DFT results

Formula	Symmetry	System	Method	Result	observed
Sr₂ZrTiN₄	P4mm	-	HSE06	calculated smallest direct gap 2.003 eV	-
epsilon-tellurium(IV) iodide	-	-	r2SCAN+D3(BJ)	calculated smallest direct gap 1.844 eV	-
Ti₂Br₃ClI₂	Pm	+4.5% shear strain between [001] and [010]	HSE06+D3	calculated smallest direct gap 1.596 eV; energy relative to the unstrained cell 0.707 meV/atom; shear stress 0.160 GPa	-
BaB2GeO6	R-3	-	LDA	calculated smallest direct gap 4.340 eV	-
NaNbWO₆	P-42₁m	-	HSE06	calculated smallest direct gap 3.915 eV	-
CH₄N₂Se	P2₁/c	on the lattice of CH4N2S	SCAN0	calculated smallest direct gap 5.787 eV	-
MgZnO2	I-42d	+1.5% biaxial strain in the (001) plane	LDA	calculated smallest direct gap 1.905 eV	MgZnO2 (alloy, P63mc): band gap = 4.5 eV (film)
Sc₂SeTe₂	R3m	-	HSE06	calculated smallest direct gap 1.877 eV	-
C₆H₁₆O₁₄	P-1	-0.5% biaxial strain in the (001) plane	HISS	calculated smallest direct gap 8.059 eV; hole mass (harmonic mean over directions) 1.651 m_e	-
Pb5S2I6	C2/m	-	HSEsol	calculated smallest direct gap 2.352 eV	optical gap = 2.0 eV (single crystal, 298 K, approximate value, reflectance)
CsPbH	P2₁/m	on the lattice of CsSnH	HSE03	calculated smallest direct gap 0.861 eV	-
Ba₂Sc₂O₅	Pbam	at 6 GPa	HSE06	calculated smallest direct gap 4.420 eV	-